Relaxed structures from a DFT study of Ba on Ge's site in GeSe2 (I-42d)

They can include metastable forms and reference structures, such as a clean host or a free molecule. Learned potentials proposed many of the starting structures, and made any amorphous part.

A periodic cell (BaGe15Se32, charge -2), relaxed in r2SCAN+rVV10:
48
Lattice="-11.5864 0 0 0 -11.5864 0 -5.7932 -5.7932 9.6418" pbc="T T T"
Ge -5.794 -11.574 0.054
Se -4.334 -4.298 1.132
Se -7.238 -7.271 1.167
Se -1.283 -7.298 1.275
Se -10.313 -4.366 1.269
Se -1.948 -1.839 1.261
Se -7.19 -1.442 1.301
Se -4.406 -10.173 1.361
Se -9.595 -9.717 1.377
Ge -11.967 -3.003 2.393
Ge -5.775 -2.95 2.445
Ge -11.215 -8.587 2.468
Ge -5.806 -8.624 2.482
Se -10.376 -13.062 3.363
Se -12.8 -10.126 3.455
Se -4.21 -7.234 3.542
Se -7.354 -4.349 3.52
Se -13.156 -4.518 3.803
Se -4.476 -13.184 3.881
Se -7.096 -9.986 3.923
Se -10.036 -7.064 3.867
Ge -8.843 -2.819 4.6
Ge -14.333 -8.766 4.657
Ge -8.616 -8.537 5.025
Ge -14.561 -3.056 4.992
Se -7.397 -12.887 5.711
Se -4.216 -10.255 5.779
Se -12.844 -7.335 5.788
Se -10.331 -4.213 5.761
Se -13.04 -13.161 6.091
Se -10.139 -10.01 6.135
Se -7.278 -6.982 6.234
Se -4.306 -4.613 6.22
Ge -14.441 -11.589 7.181
Ge -8.753 -11.625 7.176
Ge -14.337 -6.168 7.224
Ge -8.832 -5.384 7.189
Se -7.727 -15.34 8.292
Se -15.945 -13.018 8.322
Se -7.22 -10.233 8.322
Se -13.042 -16.077 8.375
Se -15.438 -7.763 8.39
Se -10.126 -7.05 8.362
Se -10.104 -13.064 8.494
Se -13.075 -10.154 8.477
Ba -5.781 -17.3 9.556
Ge -11.58 -11.591 9.634
Ge -5.795 -11.627 9.596

A periodic cell (BaGe15Se32), relaxed in r2SCAN+rVV10 with forces of up to 0.19 eV/Å left:
48
Lattice="-11.5864 0 0 0 -11.5864 0 -5.7932 -5.7932 9.6418" pbc="T T T"
Ge -5.66 -11.5 0.168
Ge -11.664 -5.832 0.157
Ge -5.76 -5.74 0.288
Se -0.966 -0.814 0.799
Se -10.764 -10.813 0.887
Se -1.617 -7.389 1.091
Se -10.261 -4.229 1.205
Se -4.253 -10.068 1.438
Se -7.06 -1.372 1.396
Se -7.203 -7.232 1.455
Se -4.272 -4.348 1.499
Ge -11.869 -9.089 2.116
Ge -11.589 -2.519 2.3
Ge -5.786 -8.715 2.642
Ge -5.644 -2.762 2.638
Se -10.249 -7.689 3.037
Se -10.005 -12.817 3.529
Se -13.009 -3.999 3.49
Se -13.132 -10.27 3.71
Se -7.207 -4.163 3.726
Se -4.27 -12.891 3.86
Se -7.173 -10.21 3.888
Se -4.397 -7.28 3.964
Ge -8.978 -8.86 4.636
Ge -8.8 -14.368 4.827
Ge -14.377 -14.349 4.98
Ge -14.274 -8.633 4.952
Se -8.054 -6.768 5.248
Se -12.698 -7.022 5.667
Se -10.451 -4.023 5.954
Se -7.38 -12.99 6.144
Se -10.332 -10.091 6.146
Se -4.129 -10.146 6.175
Se -4.068 -4.333 6.208
Se -12.926 -12.973 6.269
Ge -9.01 -5.51 7.118
Ge -14.013 -5.747 7.239
Ge -8.87 -11.581 7.293
Ba -5.989 -7.668 7.343
Ge -14.372 -11.574 7.522
Se -7.188 -16.205 8.096
Se -12.737 -15.794 8.529
Se -10.129 -7.134 8.464
Se -15.966 -13.003 8.564
Se -10.232 -12.985 8.601
Se -7.455 -10.223 8.669
Se -14.931 -7.22 8.683
Se -13.01 -10.084 8.761

A periodic cell (BaGe15Se32, charge +2), relaxed in r2SCAN+rVV10:
48
Lattice="-11.5864 0 0 0 -11.5864 0 -5.7932 -5.7932 9.6418" pbc="T T T"
Ge -5.577 -11.227 0.036
Ge -5.716 -5.918 0.1
Ge -0.121 -5.809 0.093
Se -10.371 -4.107 1.113
Se -10.905 -10.871 1.157
Se -1.584 -7.348 1.159
Se -4.42 -4.201 1.168
Se -1.187 -12.377 1.333
Se -7.349 -0.859 1.312
Se -4.151 -10.03 1.446
Se -7.171 -7.281 1.365
Ge -11.832 -8.945 2.292
Ge -5.928 -2.886 2.403
Ge -11.691 -2.626 2.5
Ge -5.712 -8.662 2.618
Se -10.096 -7.632 3.148
Se -7.366 -4.336 3.531
Se -13.181 -4.177 3.464
Se -10.048 -12.934 3.628
Se -4.488 -13.031 3.661
Se -7.024 -10.257 3.824
Se -13.199 -10.128 3.811
Se -4.396 -7.113 3.839
Ge -8.82 -8.927 4.671
Ge -8.772 -2.913 4.818
Ge -14.373 -8.453 4.94
Ge -3.055 -2.928 4.863
Se -7.672 -7.093 5.618
Se -12.688 -6.978 5.685
Se -10.38 -4.284 5.799
Se -7.325 -13.054 6.027
Se -13.196 -12.997 5.97
Se -10.285 -10.153 6.056
Se -4.22 -9.864 6.288
Se -4.181 -4.458 6.37
Ge -8.928 -5.631 7.102
Ge -8.83 -11.659 7.183
Ge -13.842 -5.612 7.263
Ge -14.513 -11.588 7.358
Ba -5.752 -7.439 8.148
Se -7.265 -16.141 8.164
Se -12.725 -15.529 8.449
Se -10.113 -13.136 8.489
Se -16.019 -12.995 8.512
Se -12.897 -10.293 8.484
Se -7.461 -10.246 8.54
Se -10.257 -7.11 8.468
Se -14.165 -7.408 8.91

A periodic cell (BaGe15Se32, charge +4), relaxed in r2SCAN+rVV10 with forces of up to 0.13 eV/Å left:
48
Lattice="-11.5864 0 0 0 -11.5864 0 -5.7932 -5.7932 9.6418" pbc="T T T"
Ge -5.944 -0.127 0.085
Ge -11.535 -5.806 0.151
Ge -5.913 -5.642 0.385
Se -0.62 -0.772 0.982
Se -1.336 -7.419 1.213
Se -10.018 -4.313 1.192
Se -10.424 -10.784 1.25
Se -4.405 -10.357 1.269
Se -7.306 -7.318 1.388
Se -7.376 -1.412 1.431
Se -4.401 -4.17 1.456
Ge -11.312 -2.614 2.244
Ge -11.602 -9.022 2.397
Ge -5.749 -8.745 2.467
Ge -5.857 -2.746 2.668
Se -13.089 -3.834 3.136
Se -9.967 -7.667 3.414
Se -13.228 -10.359 3.514
Se -4.27 -7.211 3.487
Se -9.958 -12.948 3.736
Se -7.155 -4.387 3.805
Se -6.934 -10.216 3.937
Se -4.558 -12.852 4.04
Ge -14.281 -8.567 4.593
Ge -14.316 -14.169 4.74
Ge -8.95 -3.198 4.751
Ge -8.613 -8.9 4.929
Se -10.651 -4.649 5.419
Se -12.521 -7.346 5.536
Se -3.77 -4.635 5.455
Se -10.08 -10.347 6.12
Se -7.519 -7.097 6.133
Se -12.955 -12.858 6.158
Se -4.168 -9.478 6.423
Se -7.691 -13.824 6.69
Ge -13.964 -6.051 6.815
Ge -9.306 -5.745 7.022
Ge -14.354 -11.432 7.448
Ge -8.82 -11.666 7.617
Ba -5.669 -4.796 7.889
Se -15.399 -7.692 7.97
Se -13.186 -16.119 8.427
Se -8.633 -15.389 8.394
Se -15.868 -12.935 8.473
Se -7.199 -10.213 8.524
Se -10.248 -7.299 8.505
Se -12.953 -9.997 8.658
Se -10.353 -12.937 8.847

A periodic cell (BaGe15Se32, charge -1, atomic moments summing to 0.6 μB), relaxed in r2SCAN+rVV10:
48
Lattice="-11.5864 0 0 0 -11.5864 0 -5.7932 -5.7932 9.6418" pbc="T T T"
Se -1.414 -2.434 0.786
Se -4.301 -4.36 0.946
Ba -1.601 -11.07 1.033
Se -7.241 -1.465 1.048
Se -7.272 -7.204 1.175
Se -10.035 -4.745 1.218
Se -4.589 -10.017 1.322
Se -1.319 -7.381 1.339
Se -10.043 -10.202 1.404
Ge -5.707 -2.893 2.183
Ge -11.606 -3.327 2.306
Ge -11.276 -8.614 2.572
Ge -5.895 -8.489 2.573
Se -10.227 -13.236 3.27
Se -4.206 -13.113 3.427
Se -7.149 -4.348 3.388
Se -4.27 -7.135 3.643
Se -7.196 -10.013 3.795
Se -12.974 -4.63 3.786
Se -10.002 -7.127 3.888
Se -12.779 -9.909 4.004
Ge -8.681 -2.92 4.517
Ge -2.842 -3.03 4.696
Ge -14.531 -8.6 4.976
Ge -8.628 -8.633 5.095
Se -7.294 -12.923 5.564
Se -10.119 -4.343 5.714
Se -13.053 -13.044 5.85
Se -4.386 -10.163 6.038
Se -4.383 -4.271 5.972
Se -10.093 -10.134 6.209
Se -13.215 -7.206 6.339
Se -7.18 -7.202 6.285
Ge -8.674 -11.813 7.117
Ge -14.515 -11.696 7.143
Ge -8.576 -5.434 7.133
Ge -14.638 -5.605 7.417
Se -7.227 -15.435 7.989
Se -12.936 -15.756 8.285
Se -15.886 -13.249 8.3
Se -7.185 -10.459 8.321
Se -13.051 -10.265 8.337
Se -10.097 -13.218 8.41
Se -9.917 -6.899 8.542
Se -16.052 -6.533 9
Ge -11.559 -11.682 9.52
Ge -11.669 -17.256 9.574
Ge -17.305 -11.846 9.577

A periodic cell (BaGe15Se32, charge +1, atomic moments summing to 0.6 μB), relaxed in r2SCAN+rVV10 with forces of up to 0.12 eV/Å left:
48
Lattice="-11.5864 0 0 0 -11.5864 0 -5.7932 -5.7932 9.6418" pbc="T T T"
Ge -5.649 -11.385 0.134
Ge -0.081 -5.813 0.106
Ge -5.742 -5.823 0.236
Se -10.778 -10.836 0.953
Se -1.001 -0.822 0.955
Se -1.588 -7.38 1.073
Se -10.27 -4.204 1.166
Se -7.199 -7.252 1.447
Se -4.355 -4.248 1.363
Se -4.24 -10.049 1.468
Se -7.172 -1.106 1.472
Ge -11.832 -9.036 2.14
Ge -11.598 -2.571 2.354
Ge -5.804 -2.804 2.556
Ge -5.773 -8.69 2.674
Se -10.186 -7.669 3.07
Se -13.068 -4.064 3.454
Se -10.028 -12.865 3.573
Se -13.14 -10.23 3.699
Se -7.288 -4.236 3.682
Se -4.375 -12.954 3.794
Se -7.117 -10.211 3.933
Se -4.386 -7.216 3.942
Ge -8.947 -8.887 4.666
Ge -14.47 -14.415 4.917
Ge -8.815 -14.418 4.852
Ge -14.267 -8.572 4.917
Se -7.945 -6.886 5.428
Se -12.659 -6.978 5.614
Se -10.463 -4.099 5.935
Se -12.996 -13.001 6.141
Se -7.377 -13.014 6.116
Se -10.34 -10.118 6.126
Se -4.122 -10.038 6.193
Se -4.104 -4.396 6.255
Ge -13.928 -5.717 7.221
Ge -9.025 -5.545 7.151
Ge -8.864 -11.597 7.265
Ge -14.398 -11.594 7.443
Ba -5.822 -7.516 7.603
Se -7.239 -16.179 8.134
Se -12.777 -15.697 8.52
Se -15.991 -12.996 8.505
Se -10.211 -7.134 8.5
Se -10.19 -13.044 8.568
Se -7.45 -10.205 8.609
Se -12.956 -10.182 8.669
Se -14.567 -7.327 8.784

A periodic cell (BaGe15Se32, charge +3, atomic moments summing to 0.6 μB), relaxed in r2SCAN+rVV10 with forces of up to 0.18 eV/Å left:
48
Lattice="-11.5864 0 0 0 -11.5864 0 -5.7932 -5.7932 9.6418" pbc="T T T"
Ge -6.059 -0.358 0.028
Ge -11.478 -5.757 0.133
Ge -5.898 -5.658 0.115
Se -1.22 -7.507 1.095
Se -7.216 -7.402 1.123
Se -12.044 -0.724 1.069
Se -4.26 -10.749 1.27
Se -9.98 -4.318 1.274
Se -10.25 -10.748 1.389
Se -4.471 -4.283 1.396
Se -7.471 -1.516 1.477
Ge -5.692 -8.679 2.365
Ge -11.285 -2.654 2.356
Ge -11.47 -8.96 2.467
Ge -5.92 -2.886 2.648
Se -13.126 -3.895 3.091
Se -4.208 -7.232 3.426
Se -13.14 -10.279 3.528
Se -9.975 -7.437 3.464
Se -7.01 -10.118 3.713
Se -9.997 -13.019 3.898
Se -4.589 -12.908 3.883
Se -7.21 -4.442 3.872
Ge -14.38 -14.244 4.677
Ge -14.357 -8.643 4.703
Ge -8.527 -8.679 4.883
Ge -8.808 -3.111 5.002
Se -12.717 -7.244 5.619
Se -3.949 -4.538 5.596
Se -10.499 -4.606 5.691
Se -9.948 -10.211 5.995
Se -12.95 -12.965 6.051
Se -4.239 -9.866 6.155
Se -7.354 -13.337 6.36
Se -7.442 -7.112 6.381
Ge -14.176 -5.989 6.958
Ge -14.377 -11.466 7.213
Ge -9.382 -5.989 7.268
Ge -8.631 -11.572 7.423
Se -15.73 -7.336 8.047
Ba -5.822 -15.783 8.17
Se -13.048 -16.097 8.45
Se -10.548 -7.652 8.411
Se -15.746 -12.888 8.53
Se -13.042 -10.016 8.476
Se -10.222 -12.857 8.576
Se -7.126 -10.124 8.551
Se -9.017 -15.787 8.917

A periodic cell (BaGe15Se32, charge +4), relaxed in r2SCAN+rVV10 with forces of up to 0.15 eV/Å left:
48
Lattice="-11.5864 0 0 0 -11.5864 0 -5.7932 -5.7932 9.6418" pbc="T T T"
Se -1.586 -3.451 0.735
Se -7.324 -7.27 0.883
Se -1.126 -7.352 1.133
Se -4.586 -4.379 1.106
Se -7.342 -1.335 1.115
Se -4.528 -10.031 1.181
Se -9.671 -4.838 1.294
Ba -1.719 -11.869 1.62
Se -9.65 -9.722 1.778
Ge -5.94 -8.509 2.294
Ge -5.945 -2.866 2.272
Ge -11.389 -3.683 2.384
Ge -11.323 -8.275 2.813
Se -10.301 -13.323 3.286
Se -7.875 -9.851 3.344
Se -4.185 -13.217 3.368
Se -4.488 -7.136 3.559
Se -7.262 -4.228 3.683
Se -12.868 -4.792 3.914
Se -12.802 -9.76 3.976
Se -10.295 -6.778 4.288
Ge -14.342 -3.098 4.649
Ge -8.72 -14.343 4.822
Ge -3.137 -8.591 4.871
Ge -8.824 -8.37 5.135
Se -12.942 -13.031 5.626
Se -4.441 -10.399 5.672
Se -7.219 -12.743 5.761
Se -4.414 -4.274 5.823
Se -7.05 -7.253 6.157
Se -10.104 -9.93 6.341
Se -9.907 -4.142 6.367
Se -13.488 -7.356 6.455
Ge -14.458 -11.75 6.911
Ge -8.541 -11.427 7.237
Ge -14.754 -5.59 7.321
Ge -8.372 -5.649 7.338
Se -15.864 -13.298 8.044
Se -13.097 -10.257 8.155
Se -13.038 -15.863 8.311
Se -6.506 -10.061 8.303
Se -6.551 -16.137 8.525
Se -9.811 -12.916 8.52
Se -9.825 -7.047 8.66
Se -16.565 -6.331 8.77
Ge -11.632 -11.624 9.412
Ge -11.649 -5.746 9.54
Ge -16.904 -11.871 9.556

A periodic cell (BaGe15Se32, charge +4), relaxed in r2SCAN+rVV10 with forces of up to 0.10 eV/Å left:
48
Lattice="-11.5864 0 0 0 -11.5864 0 -5.7932 -5.7932 9.6418" pbc="T T T"
Ge -11.517 -5.683 0.159
Se -10.95 -0.699 0.321
Se -7.185 -7.336 1.044
Se -4.271 -10.648 1.184
Se -1.255 -7.402 1.169
Se -4.415 -4.279 1.229
Se -7.439 -1.449 1.262
Se -10.056 -4.353 1.435
Se -1.254 -1.516 1.388
Se -9.925 -10.434 1.52
Ge -5.661 -8.604 2.268
Ge -5.907 -2.883 2.406
Ge -11.438 -8.832 2.514
Ge -11.469 -2.977 2.701
Se -4.15 -7.221 3.373
Se -9.971 -7.291 3.548
Se -4.529 -12.915 3.581
Se -13.02 -10.243 3.568
Se -6.965 -10.023 3.63
Se -7.157 -4.376 3.723
Se -13.186 -4.331 3.793
Se -10.113 -13.059 3.901
Ge -2.906 -8.754 4.684
Ge -3.112 -14.296 4.784
Ge -8.447 -8.577 4.858
Ge -8.647 -2.986 4.934
Se -10.203 -4.593 5.687
Se -4.269 -4.643 5.68
Se -9.858 -10.145 5.915
Se -4.391 -10.107 5.952
Se -13.13 -13.079 6.05
Se -13.015 -7.577 6.15
Se -7.206 -13.174 6.231
Ge -13.645 -5.367 6.238
Se -7.222 -7.115 6.359
Ge -14.422 -11.398 7.153
Ge -8.58 -11.526 7.34
Ge -9.119 -5.977 7.269
Se -12.985 -15.915 8.267
Se -10.245 -12.867 8.335
Se -10.457 -7.582 8.306
Ba -5.804 -15.335 8.403
Se -13.061 -9.977 8.43
Se -7.155 -10.076 8.556
Se -15.65 -12.746 8.663
Se -8.959 -15.714 8.878
Ge -11.813 -6.052 9.475
Ge -11.635 -11.459 9.598

A periodic cell (BaGe15Se32, charge +2), relaxed in r2SCAN+rVV10 with forces of up to 0.11 eV/Å left:
48
Lattice="-11.5864 0 0 0 -11.5864 0 -5.7932 -5.7932 9.6418" pbc="T T T"
Ge -6.01 -0.341 0.02
Ge -11.476 -5.775 0.135
Ge -5.894 -5.682 0.102
Se -1.234 -7.49 1.139
Se -12.212 -12.295 1.211
Se -7.186 -7.414 1.156
Se -9.992 -4.273 1.217
Se -4.209 -10.762 1.296
Se -10.372 -10.773 1.435
Se -4.436 -4.329 1.369
Se -7.448 -1.546 1.415
Ge -11.319 -2.653 2.342
Ge -5.674 -8.701 2.41
Ge -11.511 -8.953 2.546
Ge -5.889 -2.908 2.591
Se -13.116 -3.931 3.123
Se -9.987 -7.426 3.498
Se -13.176 -10.223 3.639
Se -4.266 -7.249 3.558
Se -7.062 -10.145 3.682
Se -4.596 -12.916 3.825
Se -7.179 -4.454 3.829
Se -9.972 -13.059 3.878
Ge -2.807 -14.255 4.671
Ge -14.436 -8.664 4.874
Ge -8.527 -8.679 4.892
Ge -8.775 -3.145 4.975
Se -3.955 -4.506 5.636
Se -10.45 -4.639 5.692
Se -12.789 -7.257 5.762
Se -9.956 -10.224 5.986
Se -12.927 -13.042 6.062
Se -4.288 -10.128 6.082
Se -7.338 -13.355 6.338
Se -7.375 -7.143 6.374
Ge -14.221 -5.93 7.085
Ge -14.369 -11.538 7.203
Ge -9.313 -6.015 7.272
Ge -8.64 -11.61 7.393
Ba -5.81 -15.768 8.224
Se -15.84 -7.047 8.169
Se -12.888 -16.035 8.438
Se -10.484 -7.66 8.433
Se -10.236 -12.895 8.546
Se -7.132 -10.175 8.524
Se -13.064 -10.052 8.471
Se -15.708 -12.934 8.603
Se -8.997 -15.793 8.915

A periodic cell (BaGe15Se32, charge +1, atomic moments summing to 0.6 μB), relaxed in r2SCAN+rVV10:
48
Lattice="-11.5864 0 0 0 -11.5864 0 -5.7932 -5.7932 9.6418" pbc="T T T"
Ge -11.374 -5.642 0.067
Se -4.386 -9.941 0.865
Ba -1.904 -12.156 0.962
Se -7.18 -7.143 1.065
Se -9.565 -4.482 1.145
Se -4.262 -4.295 1.06
Se -7.132 -1.41 1.115
Se -10.519 -10.594 1.196
Se -1.326 -7.075 1.172
Ge -11.538 -8.708 2.219
Ge -5.816 -8.657 2.275
Ge -5.659 -2.839 2.285
Se -12.802 -3.457 2.388
Ge -10.55 -3.427 2.988
Se -7.268 -10.144 3.396
Se -9.766 -12.841 3.473
Se -10.105 -7.286 3.489
Se -4.382 -7.212 3.473
Se -4.128 -13.153 3.581
Se -7.053 -4.166 3.637
Se -12.984 -9.991 3.672
Se -13.407 -4.91 4.182
Ge -8.614 -8.681 4.665
Ge -8.307 -14.112 4.834
Ge -3.037 -8.653 4.773
Ge -3.09 -3.118 5.135
Se -10.094 -4.072 5.466
Se -7.222 -7.153 5.821
Se -13.079 -13.129 5.974
Se -4.377 -10.171 5.973
Se -9.982 -10.096 5.981
Se -6.928 -12.807 6.178
Se -13.433 -7.124 6.177
Se -4.731 -4.194 6.445
Ge -8.784 -5.757 6.916
Ge -14.414 -11.557 7.144
Ge -8.484 -11.376 7.279
Ge -14.908 -5.763 7.535
Se -10.256 -7.196 8.145
Se -7.659 -15.845 8.158
Se -12.888 -10.088 8.205
Se -13.214 -15.92 8.43
Se -9.922 -12.918 8.372
Se -15.823 -12.93 8.451
Se -6.986 -9.93 8.457
Se -16.22 -6.953 9.021
Ge -11.625 -5.732 9.442
Ge -11.499 -11.541 9.477

A periodic cell (BaGe15Se32, charge +1, atomic moments summing to 0.6 μB), relaxed in r2SCAN+rVV10:
48
Lattice="-11.5864 0 0 0 -11.5864 0 -5.7932 -5.7932 9.6418" pbc="T T T"
Ge -5.632 -11.428 0.142
Ge -0.153 -5.816 0.115
Se -11.299 -10.139 0.172
Ge -5.689 -5.821 0.177
Se -10.467 -4.119 1.169
Se -4.268 -4.253 1.3
Se -4.187 -10.119 1.447
Se -7.142 -7.267 1.376
Se -1.688 -7.105 1.378
Se -7.111 -1.189 1.494
Se -1.85 -1.363 1.568
Ge -11.965 -8.901 2.18
Ge -5.773 -2.925 2.538
Ge -11.94 -2.746 2.545
Ge -5.694 -8.681 2.602
Se -10.145 -7.651 3.112
Se -10.24 -12.96 3.533
Se -7.387 -4.332 3.526
Se -13.183 -10.25 3.699
Se -7.08 -10.172 3.841
Se -4.312 -7.192 3.82
Se -4.54 -13.113 3.998
Se -13.01 -4.299 3.965
Ge -8.764 -14.389 4.697
Ge -8.838 -8.837 4.711
Ge -14.325 -8.583 4.944
Ge -14.551 -14.5 5.093
Se -7.576 -7.025 5.721
Se -12.659 -7.144 5.772
Se -7.345 -12.919 5.918
Se -10.305 -10.094 6.068
Se -10.22 -4.122 6.054
Se -13.149 -12.952 6.242
Se -4.244 -9.856 6.325
Se -4.166 -4.549 6.355
Ge -8.904 -11.669 7.168
Ge -8.844 -5.632 7.231
Ge -13.956 -5.814 7.28
Ge -14.487 -11.447 7.504
Se -7.266 -15.568 8.258
Se -12.772 -15.762 8.517
Se -10.215 -13.108 8.491
Se -7.488 -10.3 8.492
Se -10.151 -7.161 8.476
Se -15.946 -12.952 8.617
Ba -6.038 -7.426 8.577
Se -12.907 -10.121 8.688
Se -14.568 -7.407 8.857

A periodic cell (BaGe15Se32, charge -1, atomic moments summing to 0.6 μB), relaxed in r2SCAN+rVV10:
48
Lattice="-11.5864 0 0 0 -11.5864 0 -5.7932 -5.7932 9.6418" pbc="T T T"
Ge -5.536 -11.557 0.035
Ge -0.119 -5.904 0.091
Ge -5.709 -5.779 0.095
Se -10.647 -10.548 1.065
Se -10.437 -4.152 1.092
Se -4.142 -10.078 1.28
Se -7.118 -7.266 1.289
Se -1.597 -7.295 1.266
Se -4.182 -4.371 1.277
Se -6.928 -1.387 1.352
Se -1.489 -1.046 1.578
Ge -11.733 -8.923 2.29
Ge -5.715 -8.767 2.483
Ge -5.57 -2.89 2.518
Ge -11.783 -2.705 2.492
Se -10.2 -7.436 3.315
Se -10.006 -12.999 3.415
Se -7.142 -4.328 3.543
Se -7.232 -10.263 3.567
Se -13.088 -4.248 3.711
Se -13.142 -10.139 3.779
Se -4.399 -7.26 3.77
Se -4.342 -13.027 3.894
Ge -8.778 -8.804 4.598
Ge -8.688 -2.915 4.655
Ge -14.419 -8.585 4.965
Ge -14.459 -14.447 5.054
Se -7.546 -7.022 5.545
Se -10.306 -4.27 5.676
Se -12.824 -7.077 5.773
Se -7.309 -13.064 5.95
Se -10.205 -10.141 5.964
Se -13.037 -12.954 6.237
Se -4.306 -9.998 6.256
Se -4.167 -4.362 6.339
Ge -8.883 -5.586 7.024
Ge -8.849 -11.719 7.095
Ge -14.077 -5.747 7.319
Ge -14.484 -11.506 7.455
Se -7.363 -16.074 8.257
Se -10.105 -7.236 8.286
Se -12.621 -15.816 8.427
Se -7.415 -10.39 8.429
Ba -6.209 -7.474 8.379
Se -10.193 -13.084 8.452
Se -15.925 -13.037 8.577
Se -12.999 -10.086 8.651
Se -14.884 -7.187 8.839

A periodic cell (BaGe15Se32, charge -1, atomic moments summing to 0.6 μB), relaxed in r2SCAN+rVV10 with forces of up to 0.12 eV/Å left:
48
Lattice="-11.5864 0 0 0 -11.5864 0 -5.7932 -5.7932 9.6418" pbc="T T T"
Ba -1.117 -11.31 0.813
Se -1.643 -2.748 0.845
Se -4.361 -4.448 1.068
Se -7.175 -1.446 1.123
Se -7.243 -7.303 1.168
Se -9.97 -4.66 1.216
Se -4.391 -10.078 1.294
Se -9.958 -9.945 1.347
Se -1.294 -7.295 1.314
Ge -5.698 -2.894 2.274
Ge -11.612 -3.398 2.369
Ge -5.772 -8.566 2.512
Ge -11.237 -8.559 2.568
Se -10.29 -13.179 3.208
Se -4.09 -13.186 3.469
Se -7.189 -4.261 3.508
Se -4.222 -7.176 3.643
Se -12.78 -9.977 3.822
Se -7.155 -9.982 3.783
Se -12.941 -4.685 3.871
Se -10.093 -7.049 3.971
Ge -8.738 -2.788 4.579
Ge -14.392 -3.109 4.836
Ge -14.448 -8.675 4.906
Ge -8.584 -8.522 5.01
Se -7.334 -12.792 5.626
Se -10.169 -4.189 5.795
Se -12.987 -13.106 5.942
Se -4.327 -10.26 5.888
Se -4.31 -4.427 6.064
Se -10.073 -9.972 6.201
Se -13.076 -7.29 6.209
Se -7.16 -7.071 6.193
Ge -14.477 -11.696 7.118
Ge -8.58 -5.353 7.119
Ge -8.692 -11.606 7.171
Ge -14.624 -5.936 7.449
Se -7.234 -15.366 8.009
Se -6.935 -10.332 8.233
Se -15.877 -13.233 8.268
Se -13.028 -15.94 8.379
Se -10.034 -13.094 8.433
Se -13.079 -10.25 8.367
Se -9.893 -6.909 8.455
Se -16.057 -7.153 8.689
Ge -11.574 -17.286 9.616
Ge -17.212 -11.828 9.61
Ge -11.621 -11.68 9.555

A periodic cell (BaGe15Se32, charge -2), relaxed in r2SCAN+rVV10:
48
Lattice="-11.5864 0 0 0 -11.5864 0 -5.7932 -5.7932 9.6418" pbc="T T T"
Ge -5.803 -5.81 0.005
Ge -5.805 -11.535 0.064
Ba -0.251 -11.314 0.212
Se -4.341 -4.301 1.106
Se -7.234 -7.281 1.201
Se -1.961 -2.021 1.189
Se -1.264 -7.414 1.287
Se -10.293 -4.471 1.268
Se -7.207 -1.451 1.251
Se -4.401 -10.163 1.39
Se -9.559 -9.757 1.496
Ge -11.965 -3.12 2.361
Ge -5.777 -2.934 2.413
Ge -5.772 -8.588 2.526
Ge -11.178 -8.595 2.562
Se -10.428 -13.118 3.299
Se -7.355 -4.333 3.495
Se -12.777 -10.11 3.6
Se -4.169 -7.206 3.582
Se -4.454 -13.184 3.839
Se -13.175 -4.584 3.809
Se -7.057 -9.954 3.962
Se -10.06 -7.054 3.957
Ge -8.868 -2.814 4.556
Ge -14.343 -8.735 4.765
Ge -14.568 -3.083 4.966
Ge -8.606 -8.53 5.077
Se -7.447 -12.821 5.607
Se -10.355 -4.19 5.737
Se -4.247 -10.224 5.865
Se -13.05 -13.158 6.038
Se -12.908 -7.318 5.979
Se -10.136 -9.98 6.205
Se -4.341 -4.555 6.242
Se -7.271 -6.978 6.269
Ge -8.826 -5.346 7.147
Ge -8.772 -11.653 7.175
Ge -14.461 -11.639 7.181
Ge -14.442 -6.091 7.341
Se -7.663 -15.255 8.099
Se -15.929 -13.102 8.326
Se -7.209 -10.319 8.341
Se -13.039 -16.018 8.399
Se -10.074 -6.98 8.407
Se -10.125 -13.086 8.501
Se -13.108 -10.201 8.475
Se -15.665 -7.554 8.544
Ge -5.786 -11.726 9.603

A periodic cell (BaGe15Se32, charge -2), relaxed in r2SCAN+rVV10:
48
Lattice="-11.5864 0 0 0 -11.5864 0 -5.7932 -5.7932 9.6418" pbc="T T T"
Ge -5.795 -0.084 0.003
Ba -10.543 -12.05 0.784
Se -7.259 -7.196 1.035
Se -4.403 -10.127 1.143
Se -9.834 -9.155 1.06
Se -1.474 -6.981 1.21
Se -4.352 -4.298 1.154
Se -10.251 -4.275 1.315
Se -7.204 -1.503 1.311
Se -1.698 -1.739 1.405
Ge -5.854 -8.641 2.303
Ge -11.445 -8.306 2.375
Ge -5.821 -3.035 2.498
Ge -11.928 -3.09 2.588
Se -12.878 -10.002 3.292
Se -4.319 -7.234 3.438
Se -7.279 -9.985 3.634
Se -7.336 -4.444 3.644
Se -10.361 -13.247 3.831
Se -4.446 -13.2 3.775
Se -10.183 -6.952 3.902
Se -13.085 -4.56 4.003
Ge -2.838 -8.74 4.558
Ge -8.713 -8.507 4.861
Ge -8.697 -2.96 4.927
Ge -14.568 -3.033 5.01
Se -4.269 -10.33 5.557
Se -12.955 -7.365 5.785
Se -7.226 -12.992 5.946
Se -10.133 -10.106 5.934
Se -13.091 -13.12 6.132
Se -7.232 -7.209 6.134
Se -4.39 -4.484 6.222
Se -10.05 -4.328 6.263
Ge -14.501 -11.491 7.109
Ge -8.667 -11.53 7.135
Ge -14.527 -6.188 7.112
Ge -8.495 -5.678 7.499
Se -15.863 -7.822 7.907
Se -16.02 -12.836 8.291
Se -7.271 -10.019 8.303
Se -10.103 -12.956 8.372
Se -13.086 -10.065 8.394
Se -10.124 -7.236 8.424
Se -13.24 -16.235 8.477
Se -7.045 -16.089 8.745
Ge -11.578 -11.52 9.548
Ge -5.838 -11.416 9.579
